Within DFT (PBEsol), the point defect F_N (next to 4 Ta and 2 W) in WTaN2 [No. 25] (dopant: F, 25%) is found to have a mean density of states in a window of roughly ±0.4 eV centred on EF of 0.502 states/eV per atom. body-centered tetragonal indium was studied in DFT (PBEsol), where its average volume per atom equals 25.3 Å^3/atom. In experiments on In (I4/mmm), the volume is 26.02 Å³/atom (diffraction). A neutral Se interstitial in trigonal Se [P3221] (27-atom cell, from the pure elements) was studied in WC (remark: doubtful: it includes the strain energy of another functional's geometry), where its defect formation energy equals 2.05 eV. Within DFT (PBE), the point defect F_i^{×} in LiMgN [No. 44] (24-atom supercell at -2.4% equibiaxial strain parallel to (110), pure elements as reservoirs) is found to have a defect formation energy of -1.48 eV. Ge substituting for Ga (site 2 of 8) in Ga8Te2Se3S3 [P3m1] (1 in 24) was studied in PBE+D3(BJ) (remark: doubtful), where its net spin magnetization integrated over the cell equals 0.248 μ_B and its highest spin moment of any atom equals 0.028 μ_B. Within vdW-DF-cx, the point defect v_C^{×} (site 2 of 3) in Ge2PbC3 [No. 156] (24-atom simulation cell) is found to have a mean density of states in a window of roughly ±0.4 eV centred on EF of 0.212 states/eV per atom. BiSbSeTe2 [No. 160] was studied in PET-OMat-S+D3(BJ) (machine-learned potential) (remark: without LO-TO splitting), where its highest-frequency Γ mode without LO–TO splitting equals 171 1/cm. Within DFT (PBE), a (100) slab of In3NPAs [No. 44] (film 4.0 angstroms in thickness) (remark: doubtful: it includes the strain energy of another functional's geometry) is found to have a specific surface energy of 0.45 J/m^2. GaIn2AlN4 [No. 6] was studied in revPBE, where its average volume per atom equals 13.8 Å^3/atom. Within DFT-LDA, the point defect Hf_Zr in α-zirconium (dopant: Hf, 6.25%) is found to have a mean density of states in a window of roughly ±0.4 eV centred on EF of 1.140 states/eV per atom. A (110) slab of L10 NiCo (film 6.9 angstroms in thickness) was studied in MEAM (force field), where its specific surface energy equals 1.96 J/m^2. The (110) surface of gamma-CuBr [F-43m] (15.8 Å film) was studied in PW91 (remark: doubtful: the cells may differ in a second way, such as a distortion that only some of them made, so their differences needn't come from the stated change), where its theoretical Eg (direct) equals 1.089 eV. In experiments on bulk CuBr (zinc blende, F-43m), the band gap is 2.91 eV (300 K). magnesium titanate [No. 12] was studied in SevenNet-l3i5+D3(BJ) (machine-learned potential) (remark: without LO-TO splitting), where its highest-frequency Γ mode without LO–TO splitting equals 852 1/cm. When MgTiO3 (R-3) is measured, the highest zone-centre phonon is 714 cm⁻¹ (powder, 293 K, Raman spectroscopy). A 2D slab of Hg3AsSe3SI [No. 186] (3-layer-thick film) was studied in PBE+D3(BJ), where its cleavage energy Ecl equals 0.46 J/m^2. Within PET-MAD-S 1.6 (machine-learned potential), the point defect v_Mg^{×} (next to 2 Ag and 10 Mg) in AgMg14Sb [No. 187] (32-site supercell, all Δμ = 0 relative to the elemental phases) is found to have a defect formation energy of 0.76 eV. The point defect v_N^{×} in B1 scandium nitride (32-atom simulation cell) was studied in DFT (PBE), where its average displacement of first-nearest-neighbor atoms away from the defect site equals 0.075 Å and its largest atomic shift in the host crystal equals 0.075 Å. Within r2SCAN+D3(BJ), a 2D slab of Pt2Sn2S7Se [No. 8] (thickness 1 layer) is found to have a mean nearest-neighbor separation of 2.451 Å, a vertical height h between the lowest and highest atoms of 2.975 Å, a lattice parameter a of 3.615 Å and a lattice parameter b of 12.44 Å. The point defect Ga_Al in A15 AlV3 (site fraction 1/8) was studied in DFT (PBE), where its mean density of states in a window of roughly ±0.4 eV centred on EF equals 1.467 states/eV per atom, its spin polarisation of the electronic states near the Fermi level equals -7.20 %, its net spin magnetization integrated over the cell equals 7.931 μ_B and its highest spin moment of any atom equals 0.261 μ_B. Within r2SCAN+rVV10, InGaSSe [R3m] is found to have a theoretical Eg (direct) of 1.169 eV. Within DFT (PBEsol), a (11-20) slab of Al2Ga2PdGe [No. 160] (film 6.4 angstroms in thickness) is found to have a mean density of states in a window of roughly ±0.2 eV centred on EF of 0.404 states/eV per atom. Within DFT (PBE), the (11-20) surface of Ga2AsSb [P3m1] (6.3 Å film) is found to have a specific surface energy of 0.41 J/m^2. Within LDA (VWN), a (0001) slab of hcp lead [No. 194] (film 11.7 angstroms in thickness) (remark: doubtful: it includes the strain energy of another functional's geometry) is found to have a specific surface energy of 0.38 J/m^2. As measured, Pb (fcc, Fm-3m) has a mean surface energy of 0.61 J/m² (best value, extrapolated to 0 K). The point defect In_Si in ordered Ge0.75Si0.25 [No. 187] (site fraction 1/8) was studied in DFT (PBEsol), where its theoretical energy separation between the highest filled and lowest empty states equals 0.000 eV. The point defect Ni_Ti^{×} in Ni5Ti [No. 216] (24-atom cell, Ni-rich growth conditions) was studied in PET-OMat-S (machine-learned potential), where its defect formation energy equals 1.52 eV.